First-principles data

* CsHf₂Zr₄As₄Te₄ (P2/m): DFT (r2SCAN) spin polarization P of the electric current (P < 0 for minority spin) 0.00 %, minimum directional plasma frequency 0.20 eV, plasma frequency maximized over polarization directions 3.41 eV, product of bulk resistivity and electron mean free path 37.9 10⁻¹⁶ Ω m², resistivity times electron mean free path along the axis where the product is smallest 24.6 10⁻¹⁶ Ω m², rms electron velocity at the Fermi level 4.74 10⁵ m/s
* Zn₂SnGeP₄ (I4̄): r2SCAN+rVV10 mass density 4.40 g/cm³, E_hull (compound itself excluded from the hull) 7 meV per atom, E_coh 3.40 eV/atom
* spinel ZnGa2O4 (Fd-3m), temperature: 300: hybrid DFT (HSE06) component of the lattice thermal conductivity tensor along c at 300 K (DFT-HSE06, BTE) 23.40 W/mK; vs measured: thermal conductivity 22.9 W/(m K) (single crystal, 295 K, 2-omega method)
* Sr4CdSi7 (C2): DFT (r2SCAN) V/N 23.5 A^3/atom